1. C40 CrSi2 in P6222, +2% uniaxial strain along [11-20]: DFT-r2SCAN calculated band gap 0.55 eV [expt.: unstrained CrSi2 (C40 hexagonal, P6222): band gap 0.35 eV (indirect)]
2. AlNaCs2I6 in P-3m1: DFT (LDA) volume 38.5 Å³ per atom
3. CoNi3Ge2 in P4mm, +1.6% biaxial strain in the (001) plane: DFT-PBEsol volume 12.0 Å³ per atom
4. Ni9Co2Mn in P4/mmm, at 4 GPa: LDA+SOC net magnetic moment 1.00 μB per atom
5. RbBr in R3m: DFT-HSE06 calculated smallest direct gap 5.231 eV, hole mass (harmonic mean over directions) 1.622 m_e [expt.: RbBr (Fm-3m): optical gap 6.6 eV (lowest absorption peak)]
6. Fe2Zr2GeSb in I-42d, spins ferromagnetic: DFT-r2SCAN net magnetic moment 0.50 μB per atom
7. AlIn5P5Sb in Pmm2, +2% uniaxial strain along [100]: DFT-r2SCAN (remark: doubtful) hole mass (harmonic mean over directions) 0.189 m_e
8. Au2GeO3 in P21/m: rev-vdW-DF2 volume 14.2 Å³ per atom
9. BrI in Cmcm, -3% biaxial strain in the (001) plane: rSCAN (remark: doubtful) hole mass (harmonic mean over directions) 1.457 m_e
10. AsSO in I4/mmm: DFT-HSE06 calculated band gap 0.42 eV
11. calcium ferrite-type CaAl2O4 in Pnma, +3% biaxial strain in the (001) plane: PET-OMat-S (machine-learned potential) volume 10.1 Å³ per atom [expt.: unstrained CaAl2O4 (P21/c): volume 12.73 Å³/atom (diffraction)]
12. Nb2Mo2S7Se in P3m1: r²SCAN+D3(BJ) density 4.979 g/cm³, mean distance to the nearest neighbour 2.446 Å, lattice constant a 3.264 Å, lattice constant c 24.63 Å, mean distance from the Mo site to its 6 nearest neighbours 2.423 Å